DFT results

formula & space group & case & functional & result & experiment \\
\hline
Ta3Nb5Au2 & Amm2 & - & DFT (r2SCAN) & maximum first-shell bond length around niobium 3.473 angstrom & - \\
RbBr2 & I4/mmm & - & hybrid DFT (HSE06) & formation energy per atom -1.3 eV per atom & - \\
SrHgSn & P63mc & - & DFT-PBEsol & DOS within ~0.2 eV of EF 0.138 states/eV per atom & - \\
tetragonal ordered GaP0.25As0.25Sb0.5 & P-4m2 & - & HISS+SOC & mean atomic volume 25 A^3/atom & - \\
orthorhombic Pt2Al & Cmc21 & - & DFT (r2SCAN) & formation energy per atom -0.7 eV per atom & Pt2Al (Pmma): formation enthalpy = -264 kJ/mol (quoted from the de Boer 1988 and Pretorius 1991 compilations) \\
tetragonal SrPtSn2Si & I4mm & - & HSE12s & mean atomic volume 23 A^3/atom & - \\
LaZnSi & I-4m2 & - & DFT (r2SCAN) & ρ(300 K) 108 μΩ-cm & - \\
monoclinic AsTe2 & C2/m & - & PBEsol+D3(BJ) & DOS within ~0.2 eV of EF 0.379 states/eV per atom & - \\
MgO & - & - & DFT (r2SCAN) & direction-averaged optical dielectric constant 2.998; n∞ (orientational average) 1.732; Δn (ne − no) 0.000 & electronic permittivity = 2.95 (square of refractive index), refractive index = 1.71 (at 2000 nm) \\
Rh3PtGa2 & P2/m & +3% biaxial strain in the (001) plane & WC & DOS within ~0.2 eV of EF 0.751 states/eV per atom & - \\
tetragonal ordered Na0.5Li0.5InTe2 & I-4 & - & M06-HF & theoretical Eg^dir 6.734 eV & - \\
Cs2MgH4 & I4/mmm & +2.4% biaxial strain in the (100) plane & hybrid DFT (HSE06) & theoretical E_gap 3.9 eV & - \\
orthorhombic Cs4PdPtH4 & Cmmm & - & PET-OMat-S (machine-learned potential) & largest normal-mode wavenumber at the simulation cell's Brillouin-zone center 1891 cm⁻¹; energy relative to the composition-weighted average of Cs2PdH2 and Cs2PtH2 in their I4/mmm forms -0.817 meV atom⁻¹ & - \\
orthorhombic ordered Ba0.5Ca0.5IrGe3 & Amm2 & under an applied pressure of 12 GPa & DFT (r2SCAN) & DOS within ~0.2 eV of EF 0.331 states/eV per atom & - \\
rhombohedral ordered In0.8Al0.2As & R3m & at the lattice parameters of In4AlP5 & hybrid DFT (HSE06) & ⟨dNN⟩ 2.497 angstrom; mean bond length between the As site and its 4 nearest neighbours 2.520 angstrom & - \\
TiTaWRh & F-43m & - & DFT (r2SCAN) & formation energy per atom -0.4 eV per atom & - \\